Simulation summary

At the vdW-DF2 level, Sn$_{2}$LiNaCl$_{6}$ (R3, No. 146) shows a harmonic average of the effective mass of holes over crystal directions of 1.731 m_e.
According to optB88-vdW, V2RuIrRh8 (C2/m) (+1.2% shear strain between [100] and [010]) has a calculated E$_{g}$ of 0.00 eV.
According to hybrid DFT (HSE06), Zn$_{5}$NiTi$_{2}$ (I4/mmm, No. 139) has a calculated E$_{g}$ of 0.00 eV.
At the PET-OMat-S (machine-learned potential) level, NbMo8 (I4/mmm) shows a Hill-averaged shear modulus G$_{H}$ of 103.6 GPa, a Hill Young's modulus E$_{H}$ of 271.4 GPa, a single-crystal elastic constant C11 of 418.4 GPa, a single-crystal elastic constant C12 of 149.0 GPa, a single-crystal elastic constant C13 of 147.6 GPa and a single-crystal elastic constant C33 of 422.1 GPa.
According to r2SCAN-L, SnRhSrBa (R3m, No. 160) has a calculated E$_{g}$ of 0.00 eV.
According to DFT-PBEsol, magnesium pyrovanadate (C2/m, No. 12) has a transverse acoustic velocity v$_{T}$ in polycrystalline form of 3.667 km/s and an elastic-constant Debye temperature T$_{D}$ of 534.1 K.
At the AM05+U level, PdNiRb$_{2}$Cs$_{2}$Se$_{4}$ (Pmm2, No. 25) shows an effective mass of electrons of 0.69 m_e.
At the rSCAN level, SrNiCuSi (R3m) (remark: doubtful: it includes the strain energy of another functional's geometry) shows a ΔH$_{f}$ of -0.40 eV/atom.
At the PET-MAD-S 1.6 (machine-learned potential) level, SnGe$_{3}$Pb$_{6}$ (Imm2, No. 44) shows a minimum optical phonon frequency ω$_{min}$ at the Γ point (imaginary modes negative) of 17.29 cm⁻¹.
According to DFT (r2SCAN), NiZnO$_{2}$ (Pmmm, No. 47) has a ΔH$_{f}$ of -1.34 eV/atom.
According to MACE-MPA-0 (machine-learned potential), NiBaGe$_{3}$ (I4mm, No. 107) has an incompressibility of 67 GPa.
According to DFT (LDA), GaNiPd$_{2}$ (P4/mmm, No. 123) has a net magnetic moment μ of 0.00 μB/atom.
At the DFT (r2SCAN) level, Cu$_{4}$Pt$_{5}$Mo (P4/mmm, No. 123) (under biaxial strain of +2% in the (001) plane, other dimensions fixed) shows a nearest-neighbor distance averaged over all atoms of 2.680 Å, a shortest Mo–X distance (X in the first shell) of 2.756 Å and a maximum first-shell bond length around molybdenum of 2.820 Å.
According to hybrid DFT (HSE06), GaFeSc$_{2}$C (P4/mmm, No. 123) has a ΔH$_{f}$ of -0.27 eV/atom.
At the DFT (r2SCAN) level, Pd$_{2}$B (P6$_{3}$/mmc, No. 194) shows an atomic volume of 12.5 A^3/atom. As measured, Pd2B (Pnnm) has a volume of 12.47 Å³/atom (diffraction).
According to DFT (r2SCAN), Bi$_{3}$Sr$_{4}$SbO$_{14}$ (C2/m, No. 12) (remark: doubtful) has a harmonic average of the effective mass of holes over crystal directions of 2.102 m_e.